DFT results

TiMo3N4 (P2/m), -1.6% biaxial strain in the (100) plane
functional: GGA-PBEsol
volume: 9.5 A^3/atom

rhombohedral HfPd4AuZn2 (R-3m)
functional: r2SCAN meta-GGA
remark: doubtful: it includes the strain energy of another functional's geometry
formation energy per atom: -0.53 eV atom⁻¹

tetragonal EuIr4Al8 (I4/mmm)
functional: PBE+U
magnetic moment: 0.54 μB/atom

cubic Ge3Sb4 (Fd-3m)
functional: optB88-vdW
lowest zone-center optical phonon frequency (negative if imaginary): -44.95 cm-1

trigonal MoVC2 (P-3m1)
functional: GGA-PBEsol
formation energy per atom: -0.12 eV atom⁻¹

Ni2AlAs (Pmn21), +1.6% biaxial strain in the (001) plane, other dimensions held
functional: PET-OMAD-S (machine-learned potential)
energy relative to the unstrained structure: 6.653 meV atom⁻¹
direction-averaged in-plane stress σip (positive for tension): 4.952 GPa

tetragonal Ga2AsBi (P-4m2), at 2 GPa
functional: GGA-PBEsol
volume: 21.4 A^3/atom

orthorhombic Sr2Zn3O5 (Immm), at 4 GPa
functional: GGA-PBE
volume: 12.9 A^3/atom

cubic Ba4TeSe3 (Pm-3m)
functional: HSE06@PBE
computed smallest valence-to-conduction band gap at the same k-point: 2.592 eV

rhombohedral CuAlSSe (R3m), -1.5% biaxial strain in the (11-20) plane
functional: GGA-PBE
energy relative to the unstrained structure: 2.206 meV atom⁻¹
direction-averaged in-plane stress σip (positive for tension): -1.187 GPa

trigonal GaAlP2 (P3m1), +2.4% biaxial strain in the (11-20) plane, other dimensions held
functional: GGA-PBE
hole effective mass mh* harmonically averaged over directions: 0.279 m₀
energy relative to the unstrained structure: 13.69 meV atom⁻¹
direction-averaged in-plane stress σip (positive for tension): 4.263 GPa

trigonal Mo2SSe3 (P-3m1)
functional: r2SCAN meta-GGA
remark: doubtful: it includes the strain energy of another functional's geometry
formation energy per atom: -0.79 eV atom⁻¹

Ga3AlAs4 (P3m1), at 4 GPa
functional: PET-MAD-S 1.6 (machine-learned potential)
volume: 21.7 A^3/atom

monoclinic Nb2NPO (P2/m)
functional: GGA-PBEsol
computed electronic band gap: 0.00 eV

rhombohedral ScLuO3 (R-3c)
functional: r2SCAN meta-GGA
lowest zone-center optical phonon frequency (negative if imaginary): -252.9 cm-1

orthorhombic CsNaCd8P6 (Pmmm)
functional: MACE-MPA-0 (machine-learned potential)
lowest zone-center optical phonon frequency (negative if imaginary): -69.23 cm-1

HfTi3N4 (R-3m)
functional: GGA-PBE
density of states N(E) averaged over approximately EF ± 0.2 eV: 0.393 states/eV per atom

monoclinic BaGa2As2 (P2_1/c), -1.5% biaxial strain in the (010) plane
functional: GGA-PBEsol
hole effective mass mh* harmonically averaged over directions: 0.438 m₀
energy relative to the unstrained structure: 3.404 meV atom⁻¹
direction-averaged in-plane stress σip (positive for tension): -1.446 GPa

monoclinic CsCrP2Te7 (C2), -1% uniaxial strain along [100]
functional: GGA-PBE
largest single-site spin moment (m_max): 2.844 Bohr magnetons
energy relative to the unstrained structure: 0.362 meV atom⁻¹
σ_uniaxial (tensile > 0): -0.283 GPa

trigonal Re2S3Se (P3m1)
functional: PET-OMAD-S (machine-learned potential)
remark: doubtful: it includes the strain energy of another functional's geometry
formation energy per atom: -0.29 eV atom⁻¹

Co2CuAl (Pmmm), on the lattice of Ta2CuAl
functional: WC
magnetic moment: 0.70 μB/atom

tetragonal Pb2HfTiO6 (P4mm), +1.5% biaxial strain in the (100) plane
functional: GGA-PBE
remark: doubtful
c: 4.362 angstrom

cubic MnAl (Pm-3m), on the lattice of MnFe
functional: GGA-PBE
density of states N(E) averaged over approximately EF ± 0.2 eV: 0.926 states/eV per atom
Fermi-surface average of vF: 3.038 10⁵ m/s
spin polarization near the Fermi level: -83.28 %
largest single-site spin moment (m_max): 1.916 Bohr magnetons
experimental value: unstrained MnAl (τ, P4/mmm): ordered moment = 1.94 μB (for Mn)

perovskite KMgF3 (Pm-3m)
functional: WC
volume: 12.7 A^3/atom
experimental value: volume = 12.70 Å³/atom (diffraction)

trigonal Si7C (P3m1)
functional: PET-MAD-S 1.6 (machine-learned potential)
volume: 17.6 A^3/atom

BiSbSe2Te, two-dimensional structure
functional: GGA-PBEsol
electron affinity: 4.78 eV

CrH2 (Fm-3m)
functional: GGA-PBE
remark: not the ground state
volume: 5.8 A^3/atom

trigonal In5GaAs6 (P31m)
functional: r2SCAN meta-GGA
K0: 60 GPa

orthorhombic K2LiVS4 (Fddd), +1% biaxial strain in the (001) plane
functional: r²SCAN+rVV10
hole effective mass mh* harmonically averaged over directions: 1.716 m₀

rhombohedral SrHfNi2Sb2 (R3m)
functional: GGA-PBEsol
computed electronic band gap: 0.00 eV

monoclinic HfNbNO3 (P2_1), -1.5% biaxial strain in the (001) plane
functional: r2SCAN meta-GGA
computed electronic band gap: 2.92 eV

trigonal LaYMn2O6 (P-3m1)
functional: r2SCAN meta-GGA
magnetic moment: 0.80 μB/atom